DFT results

| Compound | Space group | Theory | Result | measured |
|---|---|---|---|---|
| Bi3K3Mg2Pb | P2/c | r²SCAN+rVV10 | net spin moment 0.00 μB per atom | - |
| CrMn | Fd-3m | r2SCAN | maximum on-site magnetic moment 3.64 μ_B; magnetisation μ0M 0.00 T; abs(P(EF)) 0.0 % | - |
| Co7Mn2Se8 | R3m | r2SCAN | net spin moment 0.18 μB per atom | - |
| Li3O5Tc | P-1 | HSE06 | theoretical bandgap energy 2.85 eV | - |
| BaCuScSe3 | Cmcm | r2SCAN | net spin moment 0.00 μB per atom | - |
| NaCl-type potassium bromide | - | HSE06 with spin-orbit coupling | valley splitting Δv of the valence band edge at the HSE06 level 0.000 meV; direct–fundamental bandgap difference ΔEg in HSE06 with SOC 0.00 eV | - |
| MnSe2V | P-3m1 | r2SCAN | E_form -0.98 eV atom⁻¹ | - |
| CsWF7 | R3m | PBE | E_form -2.80 eV atom⁻¹ | - |
| Au5Ho3Sb4 | P-43m | r2SCAN | atomic volume 24.8 Å³/atom | - |
| A15 GaMo3 | Pm-3n | PBE | E_form -0.16 eV atom⁻¹ | formation enthalpy -66.4 kJ/mol (powder, high-temperature direct synthesis calorimetry) |
| BeN2Zr | P3m1 | r2SCAN | ρ 5.00 g/cm^3; decomposition energy ΔEd (compound minus competing phases) 186 meV per atom; cohesive energy Ec 6.13 eV atom⁻¹ | - |
| As2K2Pt | Cmcm | r2SCAN | ρ 5.00 g/cm^3; decomposition energy ΔEd (compound minus competing phases) 6 meV per atom; cohesive energy Ec 3.25 eV atom⁻¹ | - |